First-principles data

PBEsol+D3(BJ) gives SiC in P3m1 (+2.4% biaxial strain in the (10-10) plane) a calculated bandgap of 1.32 eV. Experimentally, unstrained SiC (phase not stated) has a band gap of 3.26 eV.
rSCAN predicts that a sheet of ZrS<sub>2</sub> has an electron affinity (EA) of 5.94 eV.
DFT (PBE) predicts that hcp Mg in P63/mmc (-2% biaxial strain in the (0001) plane) has a cell volume per atom of 22.2 A^3/atom. Experimentally, unstrained Mg (P63/mmc) has a volume of 23.79 Å³/atom (diffraction).
DFT (PBEsol) predicts that a sheet of MoSeTe (remark: doubtful) has an electron affinity (EA) of 3.44 eV.
vdW-DF-C09 predicts that InPN<sub>2</sub> in No. 156 (with the lattice vectors of InBN<sub>2</sub>) has an average DOS within approximately ±0.2 eV of the Fermi level of 0.430 states/eV per atom and a ⟨v<sub>F</sub>⟩ of 3.423 10⁵ m/s.
PET-MAD-S 1.6 (machine-learned potential) gives NaAsNF in No. 160 an arithmetic mean of the Voigt and Reuss shear moduli of 30.00 GPa, a Young's modulus E in the Hill approximation of 78.75 GPa, an elastic constant C<sub>11</sub> of 128.7 GPa, an elastic constant C<sub>12</sub> of 80.99 GPa, an elastic constant C<sub>13</sub> of 32.17 GPa and an elastic constant C<sub>33</sub> of 102.6 GPa.
MACE-MPA-0 (machine-learned potential) predicts that CoAg2Al in P3m1 (at 15 GPa) has a cell volume per atom of 13.9 A^3/atom.
hybrid DFT (HSE06) gives a sheet of GaTe a calculated minimum direct band gap of 2.762 eV.
PBEsol0 predicts that Y<sub>6</sub>ScInN<sub>8</sub> in No. 12 has a calculated minimum direct band gap of 2.220 eV.
DFT (PBEsol) predicts that GaAlB<sub>3</sub>N<sub>5</sub> in No. 160 (-0.75% biaxial strain parallel to (11-20)) has a m<sub>h</sub>* (harmonic average over directions) of 0.982 m_e, an E<sub>strain</sub> of 1.896 meV per atom and an average in-plane normal stress (+ tensile, − compressive) of -4.967 GPa.
rigid-ion Morse (force field) gives cubic BaZrO<sub>3</sub> in No. 221 (uniaxially strained by +1.2% along [001]) a cell volume per atom of 14.9 A^3/atom. In the lab, unstrained BaZrO3 (Pm-3m) shows a volume of 14.73 Å³/atom (diffraction).
MS2 gives GaAl7As4Sb4 in Cm an electron band mass of 0.17 m_e.
DFT (PBE) predicts that TaRu<sub>3</sub> in No. 221 has a cell volume per atom of 14.9 A^3/atom.
DFT (PBE) gives InGaAlSb<sub>3</sub> in No. 156 a bulk modulus B<sub>0</sub> of 43 GPa.
rev-vdW-DF2 predicts that MgPbO<sub>2</sub> in No. 99 (with the lattice vectors of MgSnO<sub>2</sub>) has a mean distance to the closest neighbouring atom of 2.126 angstrom and an average distance from the Pb site to its 4 nearest neighbors of 2.315 angstrom.
DFT-LDA gives Mg<sub>3</sub>SeTe<sub>2</sub> in No. 156 (-0.5% biaxial strain parallel to (0001)) an E<sub>strain</sub> of 0.331 meV per atom and an average in-plane normal stress (+ tensile, − compressive) of -0.326 GPa.
DFT (r2SCAN) predicts that GeSb<sub>2</sub>Te<sub>4</sub> in No. 119 has a cell volume per atom of 31.8 A^3/atom.
RPBE predicts that MnFeF4 in Cmmm has a largest atomic spin magnetic moment of 4.107 μB.
DFT (PBEsol) predicts that AgInPCl in No. 156 (+4.5% biaxial strain parallel to (10-10)) has a cell volume per atom of 26.9 A^3/atom.
SevenNet-l3i5 (machine-learned potential) gives VCd<sub>2</sub>Ge in No. 123 an arithmetic mean of the Voigt and Reuss shear moduli of 10.01 GPa, a Young's modulus E in the Hill approximation of 28.59 GPa, an elastic constant C<sub>11</sub> of 87.92 GPa, an elastic constant C<sub>12</sub> of 65.25 GPa, an elastic constant C<sub>13</sub> of 54.66 GPa and an elastic constant C<sub>33</sub> of 80.82 GPa.
DFT (PBEsol) gives Al<sub>3</sub>GaAs<sub>4</sub> in No. 215 a lowest optical phonon frequency at Γ (imaginary shown as negative) of 79.07 cm^-1.
DFT (PBEsol) predicts that Hf<sub>4</sub>CN<sub>2</sub> in No. 67 has a unit cell dimension a of 6.389 angstrom, a unit cell dimension b of 9.093 angstrom, a unit-cell parameter c of 6.388 angstrom, a theoretical density of 13.49 g/cc, a mean distance to the closest neighbouring atom of 2.220 angstrom and a distance from carbon to the closest atom in its first coordination shell of 2.256 angstrom.
AM05 predicts that AgInBi<sub>2</sub> in No. 71 has an E<sub>form</sub> of 0.12 eV atom⁻¹.
DFT (r2SCAN) predicts that FePt in No. 166 has a net magnetization of 1.70 μ_B/atom. Experiment gives FePt (P4/mmm) a saturation moment per atom of 1.7 μB (magnetization).
MS2 predicts that Cs<sub>2</sub>Zn<sub>3</sub>N<sub>2</sub>Se in No. 191 (remark: doubtful: it includes the strain energy of another functional's geometry) has an E<sub>form</sub> of -0.12 eV atom⁻¹.
PET-OMat-S (machine-learned potential) gives Ta<sub>3</sub>NbSi<sub>4</sub> in No. 47 (remark: without LO-TO splitting) a maximum zone-center phonon frequency (no LO-TO splitting) of 372 cm^-1.
DFT (r2SCAN) predicts that RbMgF<sub>3</sub> in No. 221 (with the lattice vectors of KMgF<sub>3</sub>) has a ν<sub>VRH</sub> of 0.252, a polycrystalline P-wave velocity of 6.467 km s⁻¹, a shear sound speed (polycrystalline) of 3.721 km s⁻¹ and an elastic-constant Debye temperature T<sub>D</sub> of 529.9 K.
DFT-LDA gives CsAlSiO<sub>4</sub> in No. 1 an E<sub>form</sub> of -3.10 eV atom⁻¹.
WC predicts that BaCdC2O6 in R-3m has a calculated minimum direct band gap of 2.796 eV.
PBE0 predicts that Al<sub>3</sub>SbAs<sub>2</sub> in No. 156 (with the lattice vectors of Ga<sub>3</sub>SbAs<sub>2</sub>) has a calculated bandgap of 1.95 eV.
DFT (r2SCAN) predicts that Pd<sub>2</sub>Te<sub>2</sub>SeS in No. 156 (P3m1-ordered, unlike-pair fraction 38%) has a calculated bandgap of 0.00 eV.
DFT-LDA predicts that MnAl in No. 221 (with the lattice vectors of MnFe) has a net magnetization of 0.82 μ_B/atom.